{"formula": "Mg2ZnO3", "sg": "I4/mmm", "case": "(001) surface, 19.0 Å film", "xc": "MACE-MPA-0 (machine-learned potential)", "surface energy [J/m²]": 0.70}
{"formula": "ordered W0.5Mo0.5C", "sg": "P-3m1, trigonal", "case": "B_C center, 1 in every 18 substituted", "xc": "LDA", "density of states within about 0.4 eV of the Fermi level [states/eV per atom]": 0.339}
{"formula": "Co4NbTi", "sg": "F-43m, cubic", "xc": "PBE", "density of states within about 0.4 eV of the Fermi level [states/eV per atom]": 1.431}
{"formula": "ordered Ga0.5Al0.5P0.5Sb0.5", "sg": "P3m1, trigonal", "case": "(11-20) surface, 4.1-Å-thick slab", "xc": "PBE", "calculated band gap [eV]": 1.61}
{"formula": "bcc V", "case": "(110) surface, 6.3-Å-thick slab", "xc": "PBE", "remark": "doubtful: it includes the strain energy of another functional's geometry", "surface energy [J/m²]": 2.43, "observed": "V (bcc, Im-3m): mean surface energy = 2.5 J/m²"}
{"formula": "H2Sr", "sg": "Fm-3m, cubic", "xc": "PET-MAD-S 1.6 (machine-learned potential)", "volume [Å³ per atom]": 16.5, "observed": "H2Sr (Pnma): volume = 14.93 Å³/atom (293 K, diffraction)"}
{"formula": "Bi3SbTe6", "case": "Mn_Bi center (site 1 of 3) in a sheet, 1 in every 6 substituted", "xc": "PET-OMat-S (machine-learned potential)", "substitution energy [eV]": 0.36}
{"formula": "PdPtSi2Ti2", "sg": "Pmn21, orthorhombic", "case": "(100) surface, 7.6-Å-thick slab", "xc": "optB86b-vdW", "work function [eV]": 4.69}
{"formula": "La3O6Y", "sg": "Pm, monoclinic", "case": "F_O center (site 1 of 6), 8.33% F substitution", "xc": "PBEsol", "lattice constant a [Å]": 5.964, "lattice constant b [Å]": 3.898, "lattice constant c [Å]": 6.634, "mean distance from the doped site to its 4 nearest neighbours [Å]": 2.427, "change in volume per atom [%]": 0.830}
{"formula": "SbScSe2Te", "sg": "R3m, rhombohedral", "xc": "PBE+D3(BJ)", "volume [Å³ per atom]": 26.1}
{"formula": "4H-CSi", "xc": "PBEsol", "lattice constant a [Å]": 3.078, "lattice constant c [Å]": 10.08, "observed": "a = 3.081, c = 10.085 Å (4H)"}
{"formula": "costibite (CoSSb)", "xc": "PBE", "formation energy [eV per atom]": -0.34}